DFT results

Sc3V3N8 (P-6, no. 174) was studied in GGA-PBE, where its volume equals 14.7 Å³/atom. rock-salt NaBr (Fm-3m) (at 4 GPa) was studied in GGA-PBE, where its volume equals 23.8 Å³/atom. In the lab, NaBr (Fm-3m) at ambient pressure shows a volume of 26.65 Å³/atom (305 K, diffraction). HfSn3Se8 (P-3m1, no. 164) was studied in PBE+D3(BJ), where its volume equals 25.4 Å³/atom. MnP-type NiSi (Pnma) was studied in GGA-PBE, where its volume equals 12.3 Å³/atom. In experiments on NiSi (Pnma), the volume is 12.10 Å³/atom (diffraction).